* In5Al2P6As (Imm2, orthorhombic): GGA-PBE compression modulus 64 GPa
* monoclinic Ga2S3: GGA-PBE compression modulus 30 GPa; vs experiment: bulk modulus 47 GPa (powder, high-pressure X-ray diffraction)